compound & symmetry & system & theory & remark & calculated E_gap [eV] & experiment \\
\hline
ordered Ba₀.₅Sr₀.₅O₂ & #31 & (100) facet, 5.1 Å thin film & HSE06@PBE & - & 3.87 & - \\
ordered Bi₂Se₀.₅S₂.₅ & #6 & - & PBE0 & - & 1.63 & - \\
MgCu₂SiSe₄ & #31 & - & MS2 & - & 1.33 & - \\
Cd₃F₂Br₄ & #139 & - & HSE06@PBE & - & 2.78 & - \\
CuHFCl & #160 & nanosheet, thickness of 3 layers & PBE+D3 & - & 0.00 & - \\
HfO2 & - & (100) film, about 9 Å thick & HSE06@PBE & - & 4.88 & - \\
InGaSSe & #164 & - & HSEsol & - & 1.38 & - \\
Pt3Au2Cu & C2/m & (100) surface, 17.3 Å film & DFT-PBE & - & 0.00 & - \\
Al₂InB₃As₆ & #8 & - & AM05 & - & 0.20 & - \\
PtSSe & - & nanosheet & HSE06@PBE & doubtful: the k-points may have missed a band edge, or a crossing of bands & 2.27 & - \\
Na3Bi & Fm-3m & (110) surface, 13.4 Å film & PBEsol+D3(BJ) & - & 0.00 & Na3Bi (6-layer polytype, P63/mmc): band gap = 0.07 eV (film, 4 layers, 4.5 K, scanning tunnelling spectroscopy) \\
Mn₃Zn₂Al & #123 & (110) facet, 7.8 Å thin film & AM05 & - & 0.00 & - \\
In₂GaSb₂Bi & #44 & - & DFT-PBEsol & - & 0.00 & - \\
Sn₆Ge₈Si₃C₃ & #6 & - & DFT-PBEsol & - & 0.00 & - \\
Y₂SiGeO₇ & #8 & - & HSE06@PBE & - & 6.34 & - \\
CoAl₅ & #10 & (001) facet, 19.4 Å thin film & DFT-r2SCAN & - & 0.00 & - \\